First-principles data

stage-1 C8Rb | r2SCAN+D3 | compressional wave velocity vp 9.04 km/s | transverse acoustic velocity 5.43 km/s | θ_Debye 364 K; vs lab value: Debye temperature 361.9 K (calorimetric, low-temperature calorimetry)
rock-salt CaO [Fm-3m] | HSEsol | elastic stiffness c33 242 GPa | elastic stiffness c44 82.3 GPa | elastic stiffness c66 82.3 GPa; vs lab value: C44 81 GPa (single crystal, single-crystal ultrasonics)